Pb3CdSe2Te2 [R-3m] was studied in DFT (PBEsol), where its length of lattice vector a equals 4.368 Å and its c lattice constant equals 42.45 Å.
Within DFT (PBE), beta-TaNO(001) surface (film thickness 5.1 Å) (remark: doubtful: it includes the strain energy of another functional's geometry) is found to have a surface formation energy of 1.4 J m⁻².
alpha-quartz GeO2(0001) surface (film thickness 9.6 Å) was studied in MS2 (remark: doubtful: it includes the strain energy of another functional's geometry), where its surface formation energy equals 0.5 J m⁻².
Within DFT (PBEsol), the (11-20) surface of NiAg [P-6m2] (5.4 Å film) is found to have a surface formation energy of 1.4 J m⁻².
A neutral Ni vacancy in Li2NiIn [F-43m] (32-atom cell, from the pure elements) was studied in DFT (PBEsol), where its E_form equals 0.5 eV.
Within DFT (PBE), HfCoNiSi2(100) surface [I-4m2, #119] (film thickness 7.4 Å) is found to have a work function Φ of 4.4 eV.
The neutral C vacancy (Vac_C) (next to 3 Hf and 3 Nb) in HfNb2VC4 [R3m, #160] (32-atom cell, μi = μi(pure element)) was studied in MACE-MPA-0 (machine-learned potential), where its E_form equals 0.7 eV.
Sn3S4Se2 [Cm, #8] was studied in PBE+D3(BJ), where its harmonic average of the effective mass of holes over crystal directions equals 1.116 m_0.
Cd2HgSeTe2 [P3m1, #156] was studied in PET-OMat-S+D3(BJ) (machine-learned potential), where its incompressibility equals 41 GPa.
Within DFT (r2SCAN), VTiCN [R3m, #160] is found to have a length of lattice vector a of 2.967 Å and a c lattice constant of 14.62 Å.
Within revPBE+D3(BJ), beta-Si3N4(0001) surface (film thickness 7.3 Å) is found to have an ionisation energy of 5.7 eV.
Within DFT (r2SCAN), Mg incorporated on the In sublattice (MgIn) in GaInO3 [R32, #155] (substituted fraction x = 1/8) is found to have a length of lattice vector a of 5.254 Å, a c lattice constant of 13.91 Å, a mean dopant–neighbour distance over the 6 closest atoms of 2.125 Å and a relative variation of the volume per atom of -1.160 %.
An isolated sheet of ordered GaTe0.5Se0.5 [P3m1, #156] (N = 3 layers) was studied in PBE+D3(BJ), where its effective mass of electrons equals 0.13 m_0.
Within PET-OMAD-S (machine-learned potential), Pt2Si3(0001) surface [P6_3/mmc, #194] (film thickness 6.0 Å) is found to have a surface formation energy of 1.3 J m⁻².
Within DFT (PBEsol), the (111) surface of L12 MnPt3 [Pm-3m] (6.8 Å film) is found to have a work function Φ of 5.3 eV.
Cl substituting for Se in WMoSeTe3 [P3m1] (1 in 4) was studied in DFT (PBEsol), where its calculated widest DOS gap near the Fermi level EF equals 0.458 eV and its calculated electronic gap between occupied and empty levels equals 0.000 eV.
The (100) surface of rutile CrO2 [P42/mnm] (11.1 Å film) was studied in vdW-DF-cx, where its work function Φ equals 6.0 eV.
Within PBE+D3(BJ), BiNbSe4 [Pmn2_1, #31] is found to have a cell volume per atom of 26 Å³ per atom.
K4Mg3NiF12 [Im-3m, #229] was studied in PET-OMat-S+D3(BJ) (machine-learned potential), where its vt (polycrystal) equals 3.700 km s⁻¹ and its Debye temperature (elastic) equals 519.7 K.
Within PET-OMat-S (machine-learned potential), the neutral Se vacancy (VSe) in ordered Zn0.25Cd0.75Se [P-43m, #215] (32-atom cell, μi = μi(pure element)) is found to have an E_form of 2.5 eV.
The (100) surface of ZnSiO3 [C2/m] (19.9 Å film) was studied in DFT (PBE), where its average nearest-neighbour interatomic distance equals 1.799 Å, its height difference between the highest and lowest nuclei in the film equals 18.28 Å and its shortest interatomic distance equals 1.717 Å.
Within B3PW91, In2AlGaN4 [P3m1, #156] is found to have a calculated bandgap energy of 2.0 eV.
Within PET-OMat-S (machine-learned potential), GeHfO4(100) surface [Cmmm, #65] (film thickness 13.1 Å) is found to have a surface formation energy of 0.8 J m⁻².
Within RPBE, a (0001)-oriented film of Al2O3 (ca. 9 Å thick) is found to have an ionisation energy of 6.5 eV.
Li2GaPTe [P4/mmm, #123] was studied in SevenNet-0 (machine-learned potential), where its formation enthalpy equals -0.5 eV per atom.
ordered Sc0.5Al0.5N [C2/m, #12] was studied in DFT (PBEsol), where its mean Al–neighbor distance (6 nearest neighbors) equals 2.107 Å.
Within HSEsol, SiO2(110) surface [C222_1, #20] (film thickness 12.9 Å) is found to have an electron affinity of 4.0 eV. As measured, SiO2 (phase not stated) has an electron affinity of 0.9 eV.
ThAu2 [P6/mmm, #191] was studied in DFT (PBEsol), where its cell volume per atom equals 22 Å³ per atom. As measured, it has a volume of 22.25 Å³/atom (diffraction).
Within DFT (PBE), the (001) surface of TiGeSi [C2/c] (10.8 Å film) (remark: doubtful: it includes the strain energy of another functional's geometry) is found to have a surface formation energy of 1.6 J m⁻².
Within r²SCAN+rVV10, the neutral O vacancy (VO) (site 2 of 5) in Ba4Zr3SnO12 [P4/mmm, #123] (40-site supercell) is found to have a calculated widest DOS gap near the Fermi level EF of 2.536 eV and a calculated electronic gap between occupied and empty levels of 0.000 eV.
Within MS2, neutral interstitial Ga (Ga_i) in GaAl2Sb2As [P3m1, #156] (24-site supercell) (remark: doubtful) is found to have a total spin moment ms of the cell of 0.333 Bohr magnetons and a maximum local spin moment of 0.029 Bohr magnetons.
CaMg(11-20) surface [R-3m, #166] (film thickness 11.1 Å) was studied in AM05, where its work function Φ equals 1.8 eV.